Simulation summary

[DFT-PBEsol] Au2GaSb2 [Cmc2_1]: volume = 23 Å³/atom
[PET-MAD-S 1.6 (machine-learned potential)] Rb2PtF5 [P4/mmm]: volume = 20 Å³/atom
[DFT-PBEsol] Nb2WSi3C6 [P3m1]: volume = 12 Å³/atom
[SevenNet-l3i5 (machine-learned potential)] Cd2SiO4 (cadmium orthosilicate) [Pbam]: volume = 11 Å³/atom
[DFT-HSE06] W2B3 [Cmcm]: volume = 9 Å³/atom
[PET-OMAD-S+D3(BJ) (machine-learned potential)] TlGaF6 [R-3]: volume = 13 Å³/atom
[CHGNet 0.3.0 (machine-learned potential)] BaGeV2O8 [P-3m1]: volume = 16 Å³/atom
[DFT-r2SCAN] GeSi2 [P-3m1]: volume = 21 Å³/atom
[DFT-PBEsol] Sr2GaNbO6 [I4/m]: volume = 12 Å³/atom
[PET-OMAD-S (machine-learned potential)] In4Al2P5As [P3m1], under biaxial strain of +0.8% in the (0001) plane: volume = 24 Å³/atom
[DFT-PBEsol] Fe4Co2PdNi [P4mm], -1% uniaxial strain along [110]: volume = 11 Å³/atom
[DFT-PBEsol] TaNi3Ge2 [P63/mmc]: volume = 13 Å³/atom
[DFT-PBEsol] TiRhCoGe [R3m]: volume = 13 Å³/atom
[HSE06+D3(BJ)] NbWMoS6 [P3m1], uniaxial [11-20] strain of -1.5%: volume = 17 Å³/atom
[WC] Ti2Ag [I4/mmm], uniaxial [100] strain of -0.75%: volume = 17 Å³/atom
[DFT (LDA)] MnTe (manganese(II) telluride) [P6_3/mmc], under biaxial strain of +2% in the (0001) plane: volume = 22 Å³/atom [experimental value: unstrained MnTe (P63/mmc): volume 24.89 Å³/atom (diffraction)]
[SevenNet-0 (machine-learned potential)] Ba2ScTaO6 [P4/mmm]: volume = 14 Å³/atom
[DFT-r2SCAN] Hf3ZrPd4Ge4 [Pm], +0.5% biaxial strain in the (001) plane: volume = 17 Å³/atom
[rVV10] C7H5F2NO [P21]: volume = 10 Å³/atom [experimental value: volume 10.34 Å³/atom (123 K, diffraction)]
[DFT-HSE06] KCuC2 [P4/mmm]: volume = 23 Å³/atom [experimental value: KCuC2 (P42/mmc): volume 22.92 Å³/atom (diffraction)]
[DFT-PBEsol] CaAl2Bi2 [P6_3/mmc]: volume = 30 Å³/atom
[DFT-PBEsol] Sr2Cu3O5 [Cmmm], uniaxial [100] strain of -1.6%: volume = 13 Å³/atom
[r²SCAN+rVV10] NO2 (nitrogen dioxide) [P2_1/c]: volume = 12 Å³/atom [experimental value: volume 13.54 Å³/atom (228 K, diffraction)]
[rVV10] CTe2 (carbon ditelluride) [Cmce], 0.5 GPa: volume = 32 Å³/atom